First-principles data

Formula  Symmetry  Case  Functional  Remark  Result  experiment
CaB6 (calcium boride)  Pm-3m  under biaxial strain of +2.4% in the (110) plane  PBE  -  calculated bandgap 0.00 eV  unstrained CaB6 (Pm-3m): band gap = 1.0 eV (at X point, approximate, ARPES)
TaTi3Zn2Si2 (tantalum titanium zinc silicide)  Cmcm  -  PBEsol  -  ΔE_f -0.41 eV per atom  -
NaNbSe2 (sodium niobium selenide)  P63/mmc  ε_biax = +2.4% in the (0001) plane, all other strains zero  PBEsol  -  mean nearest-neighbor separation 2.714 Å; shortest bond length from Nb to its first coordination sphere 2.632 Å; largest Nb–ligand distance in the first coordination shell 2.632 Å  -
HfZrC2  R-3m  -  PBE  -  unit-cell parameter a 3.309 Å; c-axis lattice parameter 16.21 Å; density 9.519 g/cm³; mean nearest-neighbor separation 2.336 Å  -
Mn-Fe-Co-Ni compound MnFe2Co2Ni7  Amm2  under biaxial strain of -3.6% in the (001) plane  PBEsol  -  mean atomic volume 10.1 Å^3/atom  -
Hg2SO4  P2/c  -  r2SCAN+D3(BJ)  -  calculated direct gap E_g,dir 3.099 eV  -
HfTiN2 (hafnium titanium nitride)  R3m  -  PBEsol  -  ΔE_f -1.58 eV per atom  -
B2 AlCo  -  keeping the CoFe lattice  LAK  -  near-Fermi-level density of states (DOS, window half-width ≈ 0.2 eV) 0.393 states/eV per atom; ⟨v_F⟩ 3.206 10⁵ m/s; spin polarization around the Fermi energy 64.57 %; highest spin moment of any atom 0.192 μB  -
Pd-Ni-Au-Sn compound PdNiAu2Sn4  P-3m1  under biaxial strain of +2.4% in the (0001) plane  LDA (VWN)  -  calculated bandgap 0.00 eV  -
Nb3CN2  R32  -  MACE-MPA-0 (machine-learned potential)  -  bulk modulus B_0 340 GPa  -
Sr3Zr2SnO9 (strontium zirconium tin oxide)  P4/mmm  keeping the Sr3Ti2SnO9 lattice  AM05  -  calculated bandgap 3.55 eV  -
WMoS4  -  sheet, +3% uniaxial strain in its plane, at right angles to a shortest lattice vector  GLLB-SC  -  calculated direct gap E_g,dir 2.284 eV  -
CdZnO2 (cadmium zinc oxide)  R3m  -  PBE  -  elastic stiffness c44 19.39 GPa; isotropic Poisson ratio (VRH) 0.387; longitudinal sound speed in the polycrystalline material 4.789 km/s; S-wave velocity of the polycrystalline material 2.058 km/s; Debye characteristic temperature from elastic data 284.2 K  -
AuAlSe2 (gold aluminum selenide)  -  2D form, biaxial in-plane strain ε = +3%  MACE-MPA-0 (machine-learned potential)  doubtful: it relaxed to a cell whose proportions differ from the given one's by over 8%; without LO-TO splitting  ω_max(Γ) 337 cm-1  -
Sr2ZrTiO6  Fm-3m  -  r2SCAN+rVV10  -  wavenumber of the lowest-lying optical phonon at the Brillouin zone centre (negative if imaginary) -142.6 cm-1  -
Zn3Ga2O6 (zinc gallium oxide)  R3m  -  SevenNet-l3i5 (machine-learned potential)  -  mean atomic volume 11.6 Å^3/atom  -
Mn3Fe9Co4  Pmmm  +1.5% uniaxial strain along [001]  PBE  -  near-Fermi-level density of states (DOS, window half-width ≈ 0.4 eV) 0.980 states/eV per atom; spin polarization around the Fermi energy 14.84 %; highest spin moment of any atom 2.446 μB; E_strained − E_unstrained 1.282 meV/atom; uniaxial stress (+ tensile, − compressive) 2.342 GPa  -
PbSeO3  -  2D form, biaxial in-plane strain ε = -1.5%  PBEsol  -  VBM depth below vacuum 5.96 eV  -
InMnO3 (indium manganese oxide)  P63/mmc  under biaxial strain of -0.8% in the (0001) plane  PBEsol  not the ground state  lattice strain Δd/d_0 of the (0001) planes 0.720 %  -
CsK2Ni2F7 (cesium potassium nickel fluoride)  I4/mmm  -  r²SCAN  -  highest spin moment of any atom 1.740 μB  -
CsSrBr3 (cesium strontium bromide)  Pnma  under biaxial strain of +1% in the (001) plane  PBE0@PBE  -  calculated bandgap 6.36 eV  -
ZrSe2 (zirconium selenide)  -  2D form, uniaxial Δa/a_0 = -1.2%, with a the shortest lattice vector  PBEsol  -  mean nearest-neighbor separation 2.668 Å; thickness between the outermost atoms 3.174 Å; shortest bond length from Zr to its first coordination sphere 2.668 Å; largest Zr–ligand distance in the first coordination shell 2.677 Å; transverse in-plane strain ε_trans 0.244 %  -
PbSe2O5  P21/c  -  PBEsol  -  unit-cell parameter a 4.500 Å; cell parameter along the b axis 9.451 Å; c-axis lattice parameter 12.46 Å; density 5.979 g/cm³; mean nearest-neighbor separation 1.811 Å; conventional unit cell angle β 111.1 degrees  a = 4.515 Å (295 K, diffraction structure determination, on the paper's own axes); PbSe2O5 (monoclinic): density = 5.93 g/cm³ (X-ray diffraction)
Cd2STe  P-4m2  -  MACE-MPA-0 (machine-learned potential)  -  mean atomic volume 31.1 Å^3/atom  -